DFT-r2SCAN predicts that rhombohedral CdHgTe2 [R3m, No. 160] (remark: doubtful) has a lattice thermal conductivity at 300 K, averaged over x, y and z of 1.554 W/m-K, a c-axis κ_lat at 300 K of 1.530 W/m-K and an isotropic average of the lattice thermal conductivity tensor at 300 K in the absence of isotopic disorder of 1.561 W/m-K.
DFT-r2SCAN predicts that Na3LaO3 [Pm-3m] has a lattice thermal conductivity at 300 K, averaged over x, y and z of 6.236 W/m-K and an isotropic average of the lattice thermal conductivity tensor at 300 K in the absence of isotopic disorder of 6.240 W/m-K.
PET-OMat-S (machine-learned potential) gives tetragonal copper zinc tin sulphide [P-42c, No. 112] a lattice thermal conductivity at 300 K, averaged over x, y and z of 7.159 W/m-K, a κph(300 K) perpendicular to the c axis of 6.955 W/m-K, a c-axis κ_lat at 300 K of 7.565 W/m-K and an isotropic average of the lattice thermal conductivity tensor at 300 K in the absence of isotopic disorder of 7.235 W/m-K. As measured, Cu2ZnSnS4 (I-4) has a thermal conductivity of 4.72 W/(m K) (300 K) and a thermal conductivity of 5.1 W/(m K) (single crystal, 295 K, 3-omega method).
PET-OMat-S (machine-learned potential) predicts that Cd6SSe5 [P3m1] has a lattice thermal conductivity at 300 K, averaged over x, y and z of 6.541 W/m-K, a κph(300 K) perpendicular to the c axis of 6.408 W/m-K, a c-axis κ_lat at 300 K of 6.808 W/m-K and an isotropic average of the lattice thermal conductivity tensor at 300 K in the absence of isotopic disorder of 6.686 W/m-K.
PET-OMat-S (machine-learned potential) gives tetragonal ZnCdTe2 [P-4m2, No. 115] (SL with (m, n) = (1, 1)) a lattice thermal conductivity at 300 K, averaged over x, y and z of 5.833 W/m-K, a κph(300 K) perpendicular to the c axis of 6.015 W/m-K, a c-axis κ_lat at 300 K of 5.468 W/m-K and an isotropic average of the lattice thermal conductivity tensor at 300 K in the absence of isotopic disorder of 5.965 W/m-K. Experiment gives Cd0.5Zn0.5Te (alloy, F-43m) a thermal conductivity of 2.473 W/(m K) (295 K, photopyroelectric diffusivity and effusivity).
r2SCAN+D3(BJ) gives BSF [R3m] (remark: doubtful: two programs disagree under rev-vdW-DF2) a lattice thermal conductivity at 300 K, averaged over x, y and z of 23.98 W/m-K and a κph(300 K) perpendicular to the c axis of 34.67 W/m-K.
DFT-r2SCAN predicts that K2Mg2SbP [P4mm] (1 + 1 superlattice) has a lattice thermal conductivity at 300 K, averaged over x, y and z of 2.845 W/m-K, a κph(300 K) perpendicular to the c axis of 3.581 W/m-K, a c-axis κ_lat at 300 K of 1.375 W/m-K and an isotropic average of the lattice thermal conductivity tensor at 300 K in the absence of isotopic disorder of 2.882 W/m-K.
DFT-r2SCAN gives gallium(III) antimonide a lattice thermal conductivity at 300 K, averaged over x, y and z of 37.36 W/m-K and an isotropic average of the lattice thermal conductivity tensor at 300 K in the absence of isotopic disorder of 38.34 W/m-K. As measured, it has a thermal conductivity of 0.33 W/(cm K) (zincblende).
PET-OMat-S (machine-learned potential) predicts that orthorhombic SnSiO4 [Cmmm, No. 65] (shear strain of +4.5% between the [001] and [010] directions) has a lattice thermal conductivity at 300 K, averaged over x, y and z of 19.09 W/m-K and an isotropic average of the lattice thermal conductivity tensor at 300 K in the absence of isotopic disorder of 19.70 W/m-K.
PET-OMat-S (machine-learned potential) predicts that trigonal ScInN2 [P3m1, No. 156] (under an applied pressure of 12 GPa) has a lattice thermal conductivity at 300 K, averaged over x, y and z of 38.75 W/m-K, a κph(300 K) perpendicular to the c axis of 32.91 W/m-K, a c-axis κ_lat at 300 K of 50.43 W/m-K and an isotropic average of the lattice thermal conductivity tensor at 300 K in the absence of isotopic disorder of 38.84 W/m-K.
DFT-PBEsol gives layered lithium niobite a lattice thermal conductivity at 300 K, averaged over x, y and z of 22.39 W/m-K, a κph(300 K) perpendicular to the c axis of 31.01 W/m-K, a c-axis κ_lat at 300 K of 5.148 W/m-K and an isotropic average of the lattice thermal conductivity tensor at 300 K in the absence of isotopic disorder of 22.77 W/m-K.
PET-MAD-S 1.6+D3(BJ) (machine-learned potential) predicts that orthorhombic HgZnSTe [I212121, No. 24] (uniaxially strained by -0.75% along [001]) has a lattice thermal conductivity at 300 K, averaged over x, y and z of 1.350 W/m-K and an isotropic average of the lattice thermal conductivity tensor at 300 K in the absence of isotopic disorder of 1.361 W/m-K.
PET-MAD-S 1.6 (machine-learned potential) gives MoN2 [P-6m2] a lattice thermal conductivity at 300 K, averaged over x, y and z of 195.5 W/m-K, a κph(300 K) perpendicular to the c axis of 191.1 W/m-K, a c-axis κ_lat at 300 K of 204.3 W/m-K and an isotropic average of the lattice thermal conductivity tensor at 300 K in the absence of isotopic disorder of 265.3 W/m-K.
DFT-r2SCAN predicts that cubic LiScAuAl [F-43m, No. 216] has a lattice thermal conductivity at 300 K, averaged over x, y and z of 9.427 W/m-K and an isotropic average of the lattice thermal conductivity tensor at 300 K in the absence of isotopic disorder of 9.534 W/m-K.
PET-MAD-S 1.6 (machine-learned potential) predicts that sinoite (disilicon dinitride oxide) ((100) biaxial strain, ε = -1.6%) has a lattice thermal conductivity at 300 K, averaged over x, y and z of 84.15 W/m-K and an isotropic average of the lattice thermal conductivity tensor at 300 K in the absence of isotopic disorder of 85.52 W/m-K.
PET-OMAD-S (machine-learned potential) predicts that rutile tin(IV) oxide [P42/mnm, No. 136] (uniaxially strained by -3% along [110]) has a lattice thermal conductivity at 300 K, averaged over x, y and z of 33.18 W/m-K, a κph(300 K) perpendicular to the c axis of 28.98 W/m-K, a c-axis κ_lat at 300 K of 41.57 W/m-K and an isotropic average of the lattice thermal conductivity tensor at 300 K in the absence of isotopic disorder of 34.67 W/m-K. In experiments on unstrained SnO2 (P42/mnm), the thermal conductivity is 0.295 W/(cm K) (ceramic, 338.2 K, 98 wt% SnO2, bulk density 6.5 g/cm3) and the thermal conductivity is 98 W/(m K) (along c, 300 K). In experiments on unstrained SnO2 (rutile, P42/mnm), the thermal conductivity is 55 W/(m K) (in the basal plane).
PET-OMat-S (machine-learned potential) predicts that cubic magnesium dioxide [Pa-3, No. 205] ((001) biaxial strain, ε = -2%) has a lattice thermal conductivity at 300 K, averaged over x, y and z of 31.12 W/m-K and an isotropic average of the lattice thermal conductivity tensor at 300 K in the absence of isotopic disorder of 32.56 W/m-K.
PET-OMAD-S (machine-learned potential) gives trigonal TiSi3C4 [P3m1, No. 156] (under an applied pressure of 5 GPa) a lattice thermal conductivity at 300 K, averaged over x, y and z of 138.5 W/m-K, a κph(300 K) perpendicular to the c axis of 177.4 W/m-K, a c-axis κ_lat at 300 K of 60.51 W/m-K and an isotropic average of the lattice thermal conductivity tensor at 300 K in the absence of isotopic disorder of 156.7 W/m-K.
PET-OMat-S (machine-learned potential) gives Ba2TiSnO6 [Fm-3m] a lattice thermal conductivity at 300 K, averaged over x, y and z of 5.268 W/m-K and an isotropic average of the lattice thermal conductivity tensor at 300 K in the absence of isotopic disorder of 5.300 W/m-K.
DFT-r2SCAN gives rhombohedral Sc2PbSnO6 [R-3, No. 148] (remark: doubtful) a lattice thermal conductivity at 300 K, averaged over x, y and z of 2.984 W/m-K, a c-axis κ_lat at 300 K of 2.236 W/m-K and an isotropic average of the lattice thermal conductivity tensor at 300 K in the absence of isotopic disorder of 2.989 W/m-K.
PET-OMat-S (machine-learned potential) gives tetragonal GaAl2P3 [I-4m2, No. 119] a lattice thermal conductivity at 300 K, averaged over x, y and z of 41.32 W/m-K, a κph(300 K) perpendicular to the c axis of 46.53 W/m-K and an isotropic average of the lattice thermal conductivity tensor at 300 K in the absence of isotopic disorder of 42.23 W/m-K.
DFT-r2SCAN gives rhombohedral MgHgS2 [R3m, No. 160] (remark: doubtful: two programs disagree under PBEsol) a lattice thermal conductivity at 300 K, averaged over x, y and z of 3.333 W/m-K, a c-axis κ_lat at 300 K of 1.522 W/m-K and an isotropic average of the lattice thermal conductivity tensor at 300 K in the absence of isotopic disorder of 3.388 W/m-K.
PET-OMat-S (machine-learned potential) gives 3C-carborundum ((111) biaxial strain, ε = +3%) a lattice thermal conductivity at 300 K, averaged over x, y and z of 289.4 W/m-K, a κph(300 K) perpendicular to the c axis of 273.0 W/m-K, a c-axis κ_lat at 300 K of 322.2 W/m-K and an isotropic average of the lattice thermal conductivity tensor at 300 K in the absence of isotopic disorder of 323.8 W/m-K. As measured, unstrained SiC (β (3C), F-43m) has a thermal conductivity of 490 W/(m K) (single crystal, 300 K). As measured, unstrained SiC (β, F-43m) has a thermal conductivity of 4.9 W/(cm K), or 490 W/(m K).
DFT-r2SCAN gives anatase TiO2 [I41/amd] (remark: doubtful) a lattice thermal conductivity at 300 K, averaged over x, y and z of 10.40 W/m-K, a κph(300 K) perpendicular to the c axis of 12.25 W/m-K, a c-axis κ_lat at 300 K of 6.715 W/m-K and an isotropic average of the lattice thermal conductivity tensor at 300 K in the absence of isotopic disorder of 10.44 W/m-K. In the lab, TiO2 (I41/amd) shows a thermal conductivity of 13.9 W/(m K) (film, 345 nm, in the basal plane, 295 K, beam-offset time-domain thermoreflectance) and a thermal conductivity of 4.3 W/(m K) (film, 345 nm, along c, 295 K, time-domain thermoreflectance). In the lab, TiO2 (anatase, I41/amd) shows a thermal conductivity of 5.7 W/(m K) (300 nm polycrystalline sputtered film, through-thickness, electrical conductivity below 3 S/m, pulsed light heating thermoreflectance).